First-principles data

Mn3AuN in Pm-3m
functional: r2SCAN
remark: metallic, and in good metals electrons carry most of the heat
κe at 300 K (Wiedemann–Franz, PBEsol): 24 W/mK
Pugh's ductility index (B/G): 1.66
compressional wave velocity: 5.34 km s⁻¹
transverse acoustic velocity: 3.08 km s⁻¹
average speed of sound: 3.42 km s⁻¹
Debye temperature TD: 434 K
minimum lattice thermal conductivity: 1.2 W/mK

ZnPtMg2Sr in I4mm
functional: r2SCAN
remark: metallic, and in good metals electrons carry most of the heat
electronic thermal conductivity κe at 300 K estimated using the Wiedemann-Franz law: 52 W/mK
Pugh's ductility index (B/G): 2.24
compressional wave velocity: 3.76 km s⁻¹
transverse acoustic velocity: 1.99 km s⁻¹
average speed of sound: 2.22 km s⁻¹
Debye temperature TD: 233 K
minimum lattice thermal conductivity: 0.53 W/mK

B2 AuMg in Pm-3m
functional: r2SCAN
remark: metallic, and in good metals electrons carry most of the heat
electronic thermal conductivity κe at 300 K estimated using the Wiedemann-Franz law: 130 W/mK
Pugh's ductility index (B/G): 2.77
compressional wave velocity: 3.61 km s⁻¹
transverse acoustic velocity: 1.78 km s⁻¹
average speed of sound: 2.00 km s⁻¹
Debye temperature TD: 229 K
minimum lattice thermal conductivity: 0.59 W/mK

Os2EuP2 in I4/mmm
functional: r2SCAN
remark: metallic, and in good metals electrons carry most of the heat
κe at 300 K (Wiedemann–Franz, PBEsol): 43 W/mK
Pugh's ductility index (B/G): 1.56
compressional wave velocity: 3.94 km s⁻¹
transverse acoustic velocity: 2.32 km s⁻¹
average speed of sound: 2.57 km s⁻¹
Debye temperature TD: 294 K
minimum lattice thermal conductivity: 0.70 W/mK

C14 Laves phase Tc2Sc
functional: r2SCAN
remark: metallic, and in good metals electrons carry most of the heat
electronic thermal conductivity κe at 300 K estimated using the Wiedemann-Franz law: 8.1 W/mK
Pugh's ductility index (B/G): 5.99
compressional wave velocity: 5.56 km s⁻¹
transverse acoustic velocity: 2.05 km s⁻¹
average speed of sound: 2.33 km s⁻¹
Debye temperature TD: 271 K
minimum lattice thermal conductivity: 0.82 W/mK

V6IrGa in Pm-3
functional: r2SCAN
remark: metallic, and in good metals electrons carry most of the heat
electronic thermal conductivity κe at 300 K estimated using the Wiedemann-Franz law: 9.3 W/mK
Pugh's ductility index (B/G): 2.16
compressional wave velocity: 6.35 km s⁻¹
transverse acoustic velocity: 3.40 km s⁻¹
average speed of sound: 3.79 km s⁻¹
Debye temperature TD: 475 K
minimum lattice thermal conductivity: 1.3 W/mK

ZnAgSrSi2 in I-4m2
functional: r2SCAN
remark: metallic, and in good metals electrons carry most of the heat
electronic thermal conductivity κe at 300 K estimated using the Wiedemann-Franz law: 53 W/mK
Pugh's ductility index (B/G): 1.47
compressional wave velocity: 5.18 km s⁻¹
transverse acoustic velocity: 3.10 km s⁻¹
average speed of sound: 3.43 km s⁻¹
Debye temperature TD: 379 K
minimum lattice thermal conductivity: 0.87 W/mK

VZn7 in Fm-3m
functional: r2SCAN
remark: metallic, and in good metals electrons carry most of the heat
electronic thermal conductivity κe at 300 K estimated using the Wiedemann-Franz law: 63 W/mK
Pugh's ductility index (B/G): 2.22
compressional wave velocity: 4.34 km s⁻¹
transverse acoustic velocity: 2.30 km s⁻¹
average speed of sound: 2.57 km s⁻¹
Debye temperature TD: 317 K
minimum lattice thermal conductivity: 0.85 W/mK

Sn5Rh3Y2 in Cmc2_1
functional: r2SCAN
remark: metallic, and in good metals electrons carry most of the heat
electronic thermal conductivity κe at 300 K estimated using the Wiedemann-Franz law: 18 W/mK
Pugh's ductility index (B/G): 2.42
compressional wave velocity: 4.46 km s⁻¹
transverse acoustic velocity: 2.30 km s⁻¹
average speed of sound: 2.58 km s⁻¹
Debye temperature TD: 278 K
minimum lattice thermal conductivity: 0.66 W/mK

RhMg2Ca in Pnma
functional: r2SCAN
remark: metallic, and in good metals electrons carry most of the heat
electronic thermal conductivity κe at 300 K estimated using the Wiedemann-Franz law: 37 W/mK
Pugh's ductility index (B/G): 2.27
compressional wave velocity: 4.97 km s⁻¹
transverse acoustic velocity: 2.62 km s⁻¹
average speed of sound: 2.92 km s⁻¹
Debye temperature TD: 312 K
minimum lattice thermal conductivity: 0.73 W/mK

MoW2 in Fmmm
functional: r2SCAN
remark: metallic, and in good metals electrons carry most of the heat
electronic thermal conductivity κe at 300 K estimated using the Wiedemann-Franz law: 130 W/mK
Pugh's ductility index (B/G): 2.03
compressional wave velocity: 5.58 km s⁻¹
transverse acoustic velocity: 3.04 km s⁻¹
average speed of sound: 3.39 km s⁻¹
Debye temperature TD: 403 K
minimum lattice thermal conductivity: 1.0 W/mK

Ca3Ni7Zn2 in R-3m
functional: r2SCAN
remark: metallic, and in good metals electrons carry most of the heat
electronic thermal conductivity κe at 300 K estimated using the Wiedemann-Franz law: 21 W/mK
Pugh's ductility index (B/G): 2.28
compressional wave velocity: 5.23 km s⁻¹
transverse acoustic velocity: 2.75 km s⁻¹
average speed of sound: 3.07 km s⁻¹
Debye temperature TD: 373 K
minimum lattice thermal conductivity: 0.99 W/mK

Nb7Ta in I4/mmm
functional: r2SCAN
remark: metallic, and in good metals electrons carry most of the heat
κe at 300 K (Wiedemann–Franz, PBEsol): 38 W/mK
Pugh's ductility index (B/G): 6.01
compressional wave velocity: 4.77 km s⁻¹
transverse acoustic velocity: 1.76 km s⁻¹
average speed of sound: 2.00 km s⁻¹
Debye temperature TD: 227 K
minimum lattice thermal conductivity: 0.67 W/mK

ZrHfC in P3m1
functional: r2SCAN
remark: metallic, and in good metals electrons carry most of the heat
electronic thermal conductivity κe at 300 K estimated using the Wiedemann-Franz law: 29 W/mK
Pugh's ductility index (B/G): 2.31
compressional wave velocity: 4.82 km s⁻¹
transverse acoustic velocity: 2.53 km s⁻¹
average speed of sound: 2.83 km s⁻¹
Debye temperature TD: 328 K
minimum lattice thermal conductivity: 0.83 W/mK

Pb2Ag5O6 in P-31m
functional: r2SCAN
remark: metallic, and in good metals electrons carry most of the heat
electronic thermal conductivity κe at 300 K estimated using the Wiedemann-Franz law: 15 W/mK
Pugh's ductility index (B/G): 5.85
compressional wave velocity: 3.86 km s⁻¹
transverse acoustic velocity: 1.44 km s⁻¹
average speed of sound: 1.64 km s⁻¹
Debye temperature TD: 196 K
minimum lattice thermal conductivity: 0.61 W/mK
measured: Debye temperature 186 K (hexagonal layered, Kagome silver layers, single crystal, calorimetric, specific heat)

GaAu2Y3 in P4/mmm
functional: r2SCAN
remark: metallic, and in good metals electrons carry most of the heat
electronic thermal conductivity κe at 300 K estimated using the Wiedemann-Franz law: 18 W/mK
Pugh's ductility index (B/G): 2.34
compressional wave velocity: 3.89 km s⁻¹
transverse acoustic velocity: 2.03 km s⁻¹
average speed of sound: 2.27 km s⁻¹
Debye temperature TD: 238 K
minimum lattice thermal conductivity: 0.55 W/mK

YLaSeS in R3m
functional: r2SCAN
remark: metallic, and in good metals electrons carry most of the heat
electronic thermal conductivity κe at 300 K estimated using the Wiedemann-Franz law: 22 W/mK
Pugh's ductility index (B/G): 2.00
compressional wave velocity: 4.89 km s⁻¹
transverse acoustic velocity: 2.68 km s⁻¹
average speed of sound: 2.99 km s⁻¹
Debye temperature TD: 305 K
minimum lattice thermal conductivity: 0.67 W/mK

GaAgV4C2 in P-6m2
functional: r2SCAN
remark: metallic, and in good metals electrons carry most of the heat
electronic thermal conductivity κe at 300 K estimated using the Wiedemann-Franz law: 25 W/mK
Pugh's ductility index (B/G): 1.81
compressional wave velocity: 6.64 km s⁻¹
transverse acoustic velocity: 3.75 km s⁻¹
average speed of sound: 4.17 km s⁻¹
Debye temperature TD: 540 K
minimum lattice thermal conductivity: 1.5 W/mK

ScGe in I41/amd
functional: r2SCAN
remark: metallic, and in good metals electrons carry most of the heat
electronic thermal conductivity κe at 300 K estimated using the Wiedemann-Franz law: 12 W/mK
Pugh's ductility index (B/G): 1.77
compressional wave velocity: 5.72 km s⁻¹
transverse acoustic velocity: 3.25 km s⁻¹
average speed of sound: 3.61 km s⁻¹
Debye temperature TD: 403 K
minimum lattice thermal conductivity: 0.95 W/mK

Ca5Au2 in C2/c
functional: r2SCAN
remark: metallic, and in good metals electrons carry most of the heat
electronic thermal conductivity κe at 300 K estimated using the Wiedemann-Franz law: 20 W/mK
Pugh's ductility index (B/G): 2.62
compressional wave velocity: 3.26 km s⁻¹
transverse acoustic velocity: 1.64 km s⁻¹
average speed of sound: 1.84 km s⁻¹
Debye temperature TD: 173 K
minimum lattice thermal conductivity: 0.36 W/mK

Y3Sb2Te in P-3m1
functional: r2SCAN+rVV10
remark: metallic, and in good metals electrons carry most of the heat
r²SCAN Wiedemann-Franz electronic thermal conductivity κel at 300 K: 33 W/mK
Pugh's ductility index (B/G): 1.62
compressional wave velocity: 4.46 km s⁻¹
transverse acoustic velocity: 2.59 km s⁻¹
average speed of sound: 2.88 km s⁻¹
Debye temperature TD: 277 K
minimum lattice thermal conductivity: 0.56 W/mK

SrZn2AlSi in Imm2
functional: r2SCAN
remark: metallic, and in good metals electrons carry most of the heat
electronic thermal conductivity κe at 300 K estimated using the Wiedemann-Franz law: 49 W/mK
Pugh's ductility index (B/G): 1.24
compressional wave velocity: 5.48 km s⁻¹
transverse acoustic velocity: 3.42 km s⁻¹
average speed of sound: 3.77 km s⁻¹
Debye temperature TD: 416 K
minimum lattice thermal conductivity: 0.94 W/mK

CsCl-type InNi
functional: r2SCAN
remark: metallic, and in good metals electrons carry most of the heat
electronic thermal conductivity κe at 300 K estimated using the Wiedemann-Franz law: 84 W/mK
Pugh's ductility index (B/G): 3.00
compressional wave velocity: 4.56 km s⁻¹
transverse acoustic velocity: 2.19 km s⁻¹
average speed of sound: 2.46 km s⁻¹
Debye temperature TD: 297 K
minimum lattice thermal conductivity: 0.81 W/mK

Zn6NbZr in P4/mmm
functional: r2SCAN
remark: metallic, and in good metals electrons carry most of the heat
electronic thermal conductivity κe at 300 K estimated using the Wiedemann-Franz law: 26 W/mK
Pugh's ductility index (B/G): 1.91
compressional wave velocity: 5.15 km s⁻¹
transverse acoustic velocity: 2.86 km s⁻¹
average speed of sound: 3.19 km s⁻¹
Debye temperature TD: 379 K
minimum lattice thermal conductivity: 0.97 W/mK

Sc6Te2S in C2/m
functional: r2SCAN
remark: metallic, and in good metals electrons carry most of the heat
electronic thermal conductivity κe at 300 K estimated using the Wiedemann-Franz law: 8.5 W/mK
Pugh's ductility index (B/G): 1.71
compressional wave velocity: 5.44 km s⁻¹
transverse acoustic velocity: 3.12 km s⁻¹
average speed of sound: 3.46 km s⁻¹
Debye temperature TD: 367 K
minimum lattice thermal conductivity: 0.83 W/mK

platinum cobalt oxide (CoPtO2) in R-3m
functional: r2SCAN+U
remark: metallic, and in good metals electrons carry most of the heat
r²SCAN Wiedemann-Franz electronic thermal conductivity κel at 300 K: 190 W/mK
Pugh's ductility index (B/G): 2.20
compressional wave velocity: 6.03 km s⁻¹
transverse acoustic velocity: 3.21 km s⁻¹
average speed of sound: 3.59 km s⁻¹
Debye temperature TD: 491 K
minimum lattice thermal conductivity: 1.5 W/mK

niobium hemicarbide (Nb2C) in Pnma
functional: r2SCAN
remark: metallic, and in good metals electrons carry most of the heat
electronic thermal conductivity κe at 300 K estimated using the Wiedemann-Franz law: 20 W/mK
Pugh's ductility index (B/G): 1.88
compressional wave velocity: 7.23 km s⁻¹
transverse acoustic velocity: 4.04 km s⁻¹
average speed of sound: 4.49 km s⁻¹
Debye temperature TD: 554 K
minimum lattice thermal conductivity: 1.5 W/mK
measured: NbC0.5 (alloy, rhombic): Debye temperature 662 K (calorimetric)

Rh6Al2B in Fm-3m
functional: r2SCAN
remark: metallic, and in good metals electrons carry most of the heat
κe at 300 K (Wiedemann–Franz, PBEsol): 38 W/mK
Pugh's ductility index (B/G): 2.30
compressional wave velocity: 6.26 km s⁻¹
transverse acoustic velocity: 3.28 km s⁻¹
average speed of sound: 3.67 km s⁻¹
Debye temperature TD: 462 K
minimum lattice thermal conductivity: 1.3 W/mK

ZrScN2 in P4/mmm
functional: r2SCAN
remark: metallic, and in good metals electrons carry most of the heat
electronic thermal conductivity κe at 300 K estimated using the Wiedemann-Franz law: 69 W/mK
Pugh's ductility index (B/G): 1.35
compressional wave velocity: 9.09 km s⁻¹
transverse acoustic velocity: 5.55 km s⁻¹
average speed of sound: 6.13 km s⁻¹
Debye temperature TD: 804 K
minimum lattice thermal conductivity: 2.2 W/mK

In3PdRh2Mg3 in P-62m
functional: r2SCAN
remark: metallic, and in good metals electrons carry most of the heat
electronic thermal conductivity κe at 300 K estimated using the Wiedemann-Franz law: 42 W/mK
Pugh's ductility index (B/G): 2.56
compressional wave velocity: 4.52 km s⁻¹
transverse acoustic velocity: 2.29 km s⁻¹
average speed of sound: 2.57 km s⁻¹
Debye temperature TD: 293 K
minimum lattice thermal conductivity: 0.75 W/mK